{"compound": "MgTiRu2", "space_group": "P4/mmm", "method": "PET-OMat-S (machine-learned potential)", "G_Hill [GPa]": 70.44, "VRH Young's modulus [GPa]": 181.6, "C11 [GPa]": 266.2, "C12 [GPa]": 97.36, "C13 [GPa]": 97.58, "C33 [GPa]": 190.9}
{"compound": "ZrSrSi2O7", "space_group": "C2", "method": "DFT (r2SCAN)", "remark": "without LO-TO splitting", "maximum zone-center phonon frequency (no LO-TO splitting) [cm⁻¹]": 979}
{"compound": "β-SbO2", "space_group": "C2/c", "method": "MACE-MPA-0 (machine-learned potential)", "mean atomic volume [Å³ per atom]": 13.8, "lab value": "volume 12.66 Å³/atom (diffraction)"}
{"compound": "GaRuMg", "space_group": "Pmmm", "method": "DFT (r2SCAN)", "a-axis lattice constant [Å]": 2.950, "b-axis lattice constant [Å]": 4.024, "length of lattice vector c [Å]": 4.563, "density [g/cc]": 5.981, "mean distance to the closest neighbouring atom [Å]": 2.569}
{"compound": "AlBNP", "space_group": "Pmm2", "method": "DFT-PBEsol", "ΔHf [eV/atom]": -0.41}
{"compound": "Sn2MgBeSb4", "space_group": "I-42m", "method": "rVV10", "compression modulus [GPa]": 41}
{"compound": "Sn5GeSi3C", "space_group": "Cm", "system": "biaxial ε∥ = -4.5%, (001) plane", "method": "hybrid DFT (HSE06)", "mean atomic volume [Å³ per atom]": 23.4}
{"compound": "Bi2Sr2O2S3", "space_group": "C2/m", "method": "hybrid DFT (HSE06)", "ΔHf [eV/atom]": -1.58}
{"compound": "MgCs2SiS4", "space_group": "I-42m", "method": "hybrid DFT (HSE06)", "ΔHf [eV/atom]": -1.23}
{"compound": "Ga3SrSi", "space_group": "I4mm", "method": "HISS", "remark": "doubtful", "density of states within about 0.2 eV of the Fermi energy [states/eV per atom]": 0.175}
{"compound": "hcp Ru", "space_group": "P63/mmc", "system": "+3% uniaxial strain along [11-20]", "method": "DFT (r2SCAN)", "mean atomic volume [Å³ per atom]": 13.7, "lab value": "unstrained Ru (P63/mmc): volume 13.57 Å³/atom (diffraction)"}
{"compound": "AlNi2Pt", "space_group": "I-4m2", "method": "r2SCAN+SOC", "magnetization M [μ_B/atom]": 0.22}